crystal; space group; functional; V/N [Å³/atom]; measured
tetragonal LaCo2Ge2; P4/nmm; r2SCAN meta-GGA; 17.1; -
RuZn3; I4/mmm; r2SCAN meta-GGA; 13.6; -
NaBrO2·3H2O; P-1; r2SCAN+rVV10; 10.1; -
orthorhombic RbPtPaTe3; Cmcm; r2SCAN+rVV10; 31.7; -
rhombohedral Ag3ZnAl3; R3m; r2SCAN meta-GGA; 17.1; -
tetragonal TiCoPt2; I4/mmm; r2SCAN meta-GGA; 14.2; -
Sc5MgZr2; P-1; r2SCAN meta-GGA; 24.1; -
monoclinic SbF4; P21/c; r2SCAN+rVV10; 15.1; volume = 15.59 Å³/atom (diffraction)